Computed values

- GeSb2Se4 [R3m], sheet, 1 layer: DFT-LDA (remark: doubtful: the gap is so narrow that the bands may be crossed or inverted) theoretical smallest direct gap 0.371 eV
- In3Sb [Pm-3m], neutral Sb-on-In antisite, 32-atom cell, Sb-rich: SevenNet-l3i5 (machine-learned potential) formation energy 0.22 eV
- ordered Sn$_{0.25}$Si$_{0.75}$ [#156], (11-20) face, H-terminated 4.0 Å slab: GGA-PBE electron affinity 2.70 eV
- ordered Sn$_{0.3}$Ge$_{0.3}$Si$_{0.4}$ [#160]: PET-OMAD-S (machine-learned potential) elastic constant C44 24.60 GPa, Poisson's ratio (Hill average) 0.292, Vickers hardness (empirical estimate) 4.474 GPa
- SiC [#160], Si-site Ga, 1-in-16 doping, with -1% equibiaxial strain parallel to (111): GGA-PBE (remark: doubtful) substitution energy 2.56 eV
- La$_2$InScO$_6$ [#146]: optB88-vdW volume 14.1 Å³ per atom
- LaCu$_2$ [#191], (10-11) face, 7.9 Å thick film: GGA-PBEsol surface energy 1.04 J/m²
- HfWN2 [P-3m1], (10-10) surface, 10.1 Å film: GGA-PBE work function 3.12 eV
- Fe$_2$CoNi [#123]: DFT-LDA density of states within about 0.4 eV of the Fermi level 1.225 states/eV per atom, spin polarisation near the Fermi level -67.71 %, largest spin moment on one atom 2.662 μB
- ZnGeN2 [P3m1], neutral Zn-on-Ge antisite, 36-atom cell: r2SCAN meta-GGA net spin moment of the cell 0.000 μB, largest spin moment on one atom 0.000 μB
- CaPbS2 [R-3m]: rSCAN (remark: doubtful: it includes the strain energy of another functional's geometry) formation energy -1.54 eV per atom
- Ni$_3$Ga [#221], (111) face, 6.1 Å thick film: GGA-PBEsol net magnetic moment 0.19 μB per atom
- Mg$_2$Ag$_5$ [#71]: EAM (force field) (remark: doubtful: it relaxed to a cell whose proportions differ from the given one's by over 8%) bulk modulus 66 GPa
- MgAg3 [I4/mmm], (100) surface, 6.1 Å film: GGA-PBE work function 4.10 eV
- TaMoN2 [Imm2], (100) surface, 4.3 Å film: GGA-PBEsol theoretical band gap 0.00 eV
- HfTiGe2Si2 [F222], (110) surface, 6.5 Å film: GGA-PBE mean distance to the nearest neighbour 2.528 Å, distance between the film's outermost nuclei 6.215 Å, shortest distance between two atoms 2.441 Å
- VIr3 [I4/mmm], (100) surface, 9.5 Å film: PBE+rVV10L (remark: doubtful: it includes the strain energy of another functional's geometry) surface energy 3.51 J/m²
- Al$_3$Ga$_3$PN$_5$ [#1], N-site S (site 4 of 5), 6.67% S doping: GGA-PBEsol lattice constant a 5.673 Å, lattice constant b 5.668 Å, lattice constant c 5.715 Å, mean distance from the doped site to its 4 nearest neighbours 2.324 Å, change in volume per atom 3.344 %
- ilmenite TiFeO$_3$ [#148], (10-11) face, 8.3 Å thick film: GGA-PBEsol density of states within about 0.2 eV of the Fermi level 0.308 states/eV per atom, spin polarisation near the Fermi level -100 %, largest spin moment on one atom 3.218 μB
- Au [#225]: RPBE volume 18.5 Å³ per atom [experiment: volume 16.96 Å³/atom (diffraction)]
- Pt$_2$Si [#139]: GGA-PBEsol formation energy -0.75 eV per atom [experiment: formation enthalpy -213.4 kJ/mol]
- In8P6AsSb [Cm]: GGA-PBE volume 28.0 Å³ per atom
- rock-salt BaSe, (001) face, 6.7 Å thick film: SevenNet-0 (machine-learned potential) surface energy 0.24 J/m²
- Cs$_3$RbAu$_7$Sn$_2$ [#160]: PET-OMat-S (machine-learned potential) bulk modulus 32 GPa
- CoNiSi4 [P4/mmm]: GGA-PBE density of states within about 0.2 eV of the Fermi level 0.187 states/eV per atom
- Fe$_3$NiB$_4$ [#6]: GGA-PBE (remark: doubtful: it includes the strain energy of another functional's geometry) energy of mixing from FeB and NiB in the Pnma structure -5.963 meV/atom
- ordered MoS$_{0.25}$Se$_{1.75}$ [#156], neutral Mo monovacancy (site 3 of 4), 36 atoms/cell: PBE+D3(BJ) (remark: doubtful: the moment doesn't fit the electron count, so bands are partly filled on this k-mesh) net spin moment of the cell 0.740 μB, largest spin moment on one atom 0.124 μB
- 3C-AlN, (110) face, 9.3 Å thick film: PBE0@PBE electron affinity 2.33 eV [experiment: AlN (phase not stated): electron affinity 1.9 eV (clean surface, approximate)]
- ordered Al$_{0.25}$In$_{0.75}$N [#221]: r2SCAN meta-GGA (remark: doubtful: it includes the strain energy of another functional's geometry) energy of mixing from AlN and InN in the Fm-3m structure 208.9 meV/atom
- Zr$_3$SnS$_8$ [#164]: r2SCAN+rVV10 volume 23.0 Å³ per atom
- MnFeCo [#42], (100) face, 4.1 Å thick film: GGA-PBE work function 3.54 eV
- bcc Fe, (001) face, 8.5 Å thick film: r2SCAN meta-GGA net magnetic moment 2.86 μB per atom